Formula  Space group  Case  Method  Remark  Result  experiment
Ga₄Al₃P₇ (gallium aluminum phosphide)  R3m, No. 160  -  PET-OMAD-S (machine-learned potential)  -  formation enthalpy -0.47 eV per atom  -
GeSb₂S₂Te₂  R3m, No. 160  2D sheet, layer number N = 1  PBEsol  -  computed band gap Eg 0.78 eV  -
ordered Ga₀.₅Al₀.₅Sb  R3m, No. 160  (112̄0) surface plane, d_slab = 8.7 Å  PBEsol  -  surface energy σ 0.59 J/m2  -
GaIn₃Sb₃As  Aem2, No. 39  -  PET-OMat-S+D3(BJ) (machine-learned potential)  -  atomic volume 31.7 A^3/atom  -
ZnSiAsBi  R3m, No. 160  (112̄0) surface plane, d_slab = 8.3 Å  PBEsol  -  average nearest-neighbor distance 2.425 Å; slab thickness d between the centres of the outermost atoms 6.803 Å; shortest nearest-neighbor distance 2.266 Å  -
Ti₂PtNiSi₂ (titanium platinum nickel silicide)  P2₁/m, No. 11  -  PBEsol  -  atomic volume 13.7 A^3/atom  -
SnPtS₄ (tin platinum sulfide)  P2/m, No. 10  2D sheet, 2 layers thick  rev-vdW-DF2  -  ionisation energy 6.36 eV  -
CdI2-type SnSe₂  -  2D sheet, 3 layers thick  CHGNet 0.3.0+D3(BJ) (machine-learned potential)  -  cleaving energy 0.41 J/m2  -
Mn  Fm-3m  (111) surface, 6.1 Å film  PBE  doubtful  average nearest-neighbor distance 2.420 Å; slab thickness d between the centres of the outermost atoms 3.903 Å; shortest nearest-neighbor distance 2.420 Å  -
ZrCo6Ge6  P6/mmm  (10-11) surface, 11.5 Å film  r2SCAN  -  computed band gap Eg 0.00 eV  -
BaFe₂Al₉ intermetallic  P6/mmm, No. 191  neutral barium self-interstitial, 24-atom cell, chemical potentials of the pure elements  PET-OMat-S (machine-learned potential)  -  energy of formation 5.04 eV  -
NbMoAl₁₀ intermetallic  P312, No. 149  neutral niobium antisite on the aluminum site (site 1 of 5), 36 atoms/cell  rev-vdW-DF2  -  density of states within about 0.4 eV of the Fermi energy 0.327 states/eV per atom  -
HfGeO₄  Cmmm, No. 65  (0 1 0) surface plane, d_slab = 13.4 Å  PET-OMAD-S (machine-learned potential)  -  surface energy σ 1.19 J/m2  -
B₃Al₂P₅  Cm, No. 8  zinc replacing aluminum (site 1 of 2), 1-in-6 replacement  vdW-DF  doubtful: it includes the strain energy of another functional's geometry  substitution energy 1.22 eV  -
ZrSi₂ (zirconium silicide)  Cmcm, No. 63  (0 0 1) surface plane, d_slab = 9.1 Å  PBE  doubtful  density of states within about 0.2 eV of the Fermi energy 0.327 states/eV per atom  -
ordered GaAs₀.₆Sb₀.₄  Cm, No. 8  neutral vacancy on the arsenic sublattice (site 2 of 3), 30 atoms/cell  PBEsol  -  computed ε(lowest unoccupied) − ε(highest occupied) 0.000 eV  -
Ta₂NbRu₃ intermetallic  P4/mmm, No. 123  (1 1 0) surface plane, d_slab = 8.6 Å  PBEsol  -  average nearest-neighbor distance 2.615 Å; slab thickness d between the centres of the outermost atoms 6.746 Å; shortest nearest-neighbor distance 2.529 Å  -
InAlPAs  Pm, No. 6  magnesium replacing indium (site 2 of 3), 1-in-6 replacement  PET-MAD-S 1.6 (machine-learned potential)  -  substitution energy -0.09 eV  -
WSn₂ intermetallic  P6₂22, No. 180  -  r2SCAN  -  formation enthalpy 0.56 eV per atom  -
cristobalite-type GeO₂  P4₁2₁2, No. 92  (0 0 1) surface plane, d_slab = 9.1 Å  HSE06@PBE  -  electron affinity χ 5.81 eV  -
LiAgF₂ (lithium silver fluoride)  Pmn2₁, No. 31  (1 1 0) surface plane, d_slab = 8.5 Å  PBEsol  doubtful: it includes the strain energy of another functional's geometry  surface energy σ 0.17 J/m2  -
V₂MoO₈ (vanadium molybdenum oxide)  P2, No. 3  -  r2SCAN  -  atomic volume 13.0 A^3/atom  V2MoO8 (Cmm2): volume 13.18 Å³/atom (diffraction)
Bi2O2S  I4/mmm  (101) surface, 7.3 Å film  r2SCAN+D3(BJ)  -  electron affinity χ 2.65 eV  -
WMo3  R-3m  (0001) surface, 5.5 Å film  PET-OMat-S (machine-learned potential)  -  surface energy σ 3.03 J/m2  -
anti-CdI2-type Ta₂C  -  neutral vacancy on the carbon sublattice, 27 atoms/cell  PBEsol  -  mean outward relaxation of the nearest neighbours around the defect 0.034 Å; maximum change in position of a host atom 0.036 Å  -
pyrite-type PdAs₂  -  neutral palladium self-interstitial, 24 atoms/cell  PBE  -  maximum change in position of a host atom 1.006 Å  -
InSb-I  -  -  PBEsol+D3(BJ)  -  atomic volume 34.0 A^3/atom  volume 33.85 Å³/atom (diffraction)
ZrNi₄As₂ (zirconium nickel arsenide)  P4₂/mnm, No. 136  (0 0 1) surface plane, d_slab = 9.3 Å  PET-OMat-S (machine-learned potential)  -  surface energy σ 1.60 J/m2  -
MoAlB (molybdenum aluminum boride)  C2/c, No. 15  lead replacing aluminum, 1-in-10 replacement  r2SCAN  -  density of states within about 0.4 eV of the Fermi energy 0.233 states/eV per atom  -
NbPSe  Immm, No. 71  (1 0 0) surface plane, d_slab = 8.6 Å  PBEsol  -  surface energy σ 1.46 J/m2  -
Co₂PdNi₂ intermetallic  I4mm, No. 107  (1 1 0) surface plane, d_slab = 7.1 Å  LDA  -  WF 5.20 eV  -
half-Heusler HfNiSi  -  -  PBEsol  -  compression modulus 168 GPa  -